ordered In0.5Ga0.5Se, two-dimensional crystal by HSE06@PBE (remark: doubtful) → E_vac − E_VBM 6.4 eV
GaAlN2 [P3m1], (11-20) surface, 6.3 Å film by HSE06@PBE → E_vac − E_VBM 6.7 eV
MoSeTe [P-3m1], two-dimensional crystal, 1-layer by DFT-LDA (remark: doubtful) → E_vac − E_VBM 5.0 eV
(010)-oriented ordered PbS0.5Se0.5 surface [C2/m], 8.4 Å thick layer by DFT-LDA → E_vac − E_VBM 4.8 eV
ordered InSe0.5S0.5 [P-3m1], two-dimensional crystal, 1-layer by PBE+D3(BJ) (remark: doubtful) → E_vac − E_VBM 6.1 eV
MgNSe3 [R-3], two-dimensional crystal, 1-layer by PBE+D3(BJ) → E_vac − E_VBM 5.4 eV
zinc-blende TiC [F-43m], (110) surface, 11.7 Å film by DFT (PBEsol) → E_vac − E_VBM 3.5 eV
(11-20)-oriented CuPt-ordered GaP0.5As0.5 surface [R3m], 9.8 Å thick layer by DFT (PBEsol) → E_vac − E_VBM 5.1 eV
(010)-oriented Y4InN5 surface [Immm], 9.7 Å thick layer by optB88-vdW → E_vac − E_VBM 3.8 eV
alpha-germanium(II) selenide [Pnma], two-dimensional crystal, 3-layer-thick film by DFT (PBE) → E_vac − E_VBM 4.5 eV; vs lab value: GeSe (orthorhombic layered, Pnma): ionisation energy = 5.48 eV (XPS)
diamond (carbon), (111) face, 16.4-Å-thick slab passivated with hydrogen by HSE06 hybrid DFT → E_vac − E_VBM 4.1 eV
Pt3Se4S2 [R3], two-dimensional crystal, 1-layer by DFT-LDA (remark: doubtful) → E_vac − E_VBM 5.9 eV
Sn2PtSSe5 [Cm], two-dimensional crystal, 2-layer-thick film by DFT (PBE) (remark: doubtful) → E_vac − E_VBM 5.7 eV
ZnSnO3 [C2/m], (001) surface, 7.5 Å film by DFT (PBEsol) → E_vac − E_VBM 7.7 eV
(110)-oriented chalcopyrite zinc tin diphosphide surface, 3.9 Å thick layer by DFT-LDA → E_vac − E_VBM 5.5 eV; vs lab value: ZnSnP2 (I-42d): ionisation energy = 5.2 eV
(10-10)-oriented lithium gallium disulfide surface [P-3m1], 18.3 Å thick layer by PW91 → E_vac − E_VBM 6.3 eV